formula  space group  case  theory  remark  result  lab value
GaAlAs2  P3m1  -  PET-OMAD-S (machine-learned potential)  -  elastic constant C44 29.49 GPa  -
SrSi6N8  Imm2  uniaxial strain ∥ [001]: -4.5%  HSE06@PBE  -  calculated band gap 4.77 eV  unstrained SrSi6N8 (Imm2): band gap = 3.6 eV (powder, diffuse reflectance edge)
CrNiP  Pnma  -  DFT-PBE  -  largest spin moment on one atom 2.410 μB  -
Sc2YAlO6  P-6m2  -  DFT-PBEsol  -  volume 12.1 Å³/atom  -
HfZrN2  Pmmn  -  DFT-PBE  -  volume 11.9 Å³/atom  -
Cu2WS4  -  2D slab, +4% in-plane biaxial strain  rev-vdW-DF2  -  electron affinity 4.36 eV  -
Ge2Ga2O5  P-3m1  -  rev-vdW-DF2  -  formation energy -1.34 eV/atom  -
CaZnCl4  P2/m  -  PBE+D3(BJ)  -  density 2.813 g/cm³; mean distance to the nearest neighbour 2.521 Å; lattice constant a 6.168 Å; lattice constant b 3.814 Å; lattice constant c 6.611 Å; β of the conventional cell 110.2 °  -
LaTe2  P4/nmm  -  r2SCAN+D3(BJ)  -  formation energy -1.65 eV/atom  -
YInN2  Cm  +2.4% biaxial strain in the (010) plane  DFT-PBEsol  -  lattice constant a 17.64 Å; lattice constant b 3.351 Å; lattice constant c 5.986 Å; density 6.925 g/cm³; mean distance to the nearest neighbour 2.363 Å; shortest distance from Y to its first shell of neighbours 2.369 Å  -
quartz (SiO2)  P3121  biaxial ε_∥ = -1%, (0001) plane  MS2  -  energy relative to the unstrained cell 1.101 meV/atom; mean in-plane stress, positive in tension -0.886 GPa  -
KAlHf2O6  Fm-3m  -  MACE-MPA-0 (machine-learned potential)  -  bulk modulus 144 GPa  -
Mg2SO  P4/mmm  -  DFT-PBEsol  -  volume 13.8 Å³/atom  -
MoWS4  P-6m2  biaxial ε_∥ = -0.5%, (0001) plane  PBE+D3(BJ)  without LO-TO splitting  highest zone-center phonon 469 cm-1  -
GaSb  -  sheet  PET-OMAD-S (machine-learned potential)  without LO-TO splitting  highest zone-center phonon 251 cm-1  -
Co2Pt2PdNi  C2/m  at 3 GPa  DFT (LDA)  -  density of states within about 0.2 eV of the Fermi level 1.145 states/eV per atom; spin polarisation near the Fermi level -53.76 %; largest spin moment on one atom 1.859 μB  -
CdHfO3  R3c  -  vdW-DF2  -  formation energy -2.83 eV/atom  -
Cd3In2GeO8  Cm  -  SevenNet-0+D3(BJ) (machine-learned potential)  without LO-TO splitting  highest zone-center phonon 710 cm-1  -
CsCaH3  Pm-3m  +1% biaxial strain in the (111) plane  HSE06@PBE  -  calculated smallest direct gap 4.224 eV  -
TiTaAlC  P63mc  -  DFT-PBEsol  -  volume 13.8 Å³/atom  -
Al2PAs  P3m1  biaxial ε_∥ = -2%, (0001) plane  DFT (r2SCAN)  -  lowest optical phonon at the zone centre (negative if imaginary) 51.47 cm⁻¹; mean electronic relative permittivity 7.723; long-wavelength refractive index (mean over directions) 2.779  -
Na2S  P42/mnm  -  PBEsol+D3(BJ)  -  volume 26.0 Å³/atom  Na2S (Fm-3m): volume = 23.39 Å³/atom (diffraction)
Sr2CaV2O6  Imm2  -  PBE+U  -  lattice constant a 3.883 Å; lattice constant b 19.80 Å; lattice constant c 3.985 Å  -
Ga3As2Sb  Imm2  biaxial ε_∥ = -0.75%, (001) plane  DFT-PBEsol  -  longest distance from Ga to its first shell of neighbours 2.630 Å; strain normal to the (001) plane 0.675 %  -
CdZnTe2  P3m1  -  DFT (r2SCAN)  -  hole mass (harmonic mean over directions) 0.261 m_e  -
Hf2SiN4  I-42d  on the lattice of Ge2SiN4  DFT-PBEsol  -  mean distance to the nearest neighbour 1.816 Å; mean distance from the Hf site to its 4 nearest neighbours 2.050 Å  -
Tl2Ga2SeTe3  Cmmm  -  DFT-PBEsol  -  energy relative to the Fmm2 order -0.529 meV/atom  -
CuInO2  P63/mmc  at the lattice parameters of CuGaO2  DFT-PBE  -  calculated band gap 0.77 eV  -
Sn3GeS8  P2/m  -  rev-vdW-DF2  -  volume 22.2 Å³/atom  -
YReOs2Si2  Cmmm  at 3 GPa  DFT-PBE  -  longest distance from Os to its first shell of neighbours 2.771 Å; change in volume -1.351 %  -
CsO  Immm  biaxial ε_∥ = -1%, (100) plane  DFT-PBEsol  -  calculated smallest direct gap 1.779 eV  -
VSe2  -  2D slab  DFT-PBE  -  electron affinity 5.34 eV  -